Simulation summary

Task: estimate the PBEsol result for a free-standing 2D crystal of InGaSSe (strained -1% along both in-plane axes).
Answer: calculated direct band gap 1.976 eV

Q: What does PW91 give for GeSiO₄ (Cmmm, #65)?
A: The mean atomic volume is 8.9 Å³/atom.

Task: estimate the PBEsol result for TaW (P4/nmm, #129).
Answer: density of states within about 0.2 eV of the Fermi energy 0.637 states/eV per atom and average Fermi velocity 6.791 10⁵ m/s

Q: What does PBE give for LaPtMnGe2 (P4/nmm)?
A: The lattice constant a is 4.468 Å and the lattice parameter c is 9.740 Å.

Q: What does mBJ give for zinc silicon nitride (P3m1, #156)?
A: The effective mass of electrons is 0.30 mₑ.

Q: What does GW (G0W0@PBE) give for calcite-type magnesium carbonate?
A: The calculated E_gap is 8.26 eV.

Task: estimate the WC result for Ag3Cu3Al2 (Pm).
Answer: density of states within about 0.2 eV of the Fermi energy 0.266 states/eV per atom

Measurements on NbN (Fm-3m) find a volume of 10.50 Å³/atom (diffraction).
Task: estimate the PBEsol result for cubic niobium mononitride.
Answer: mean atomic volume 10.5 Å³/atom

Q: What does HSE06 give for Hf2TaTiO8 (Pm)?
A: The largest atomic spin magnetic moment is 0.682 μ_B.

Task: estimate the LDA (VWN) result for Hf₅C₂N₃ (C2/m, #12).
Answer: density of states within about 0.2 eV of the Fermi energy 0.234 states/eV per atom

Task: estimate the rev-vdW-DF2 result for TiMoSSe₃ (P3m1, #156).
Answer: density ρ 5.599 g/cc, nearest-neighbor distance averaged over all atoms 2.509 Å, lattice constant a 3.343 Å, lattice parameter c 12.65 Å and mean distance between the titanium site and the 6 closest atoms 2.540 Å

Task: estimate the PBE result for Ca3Mn4Pb4 (I-42m).
Answer: lattice constant a 8.157 Å and lattice parameter c 8.209 Å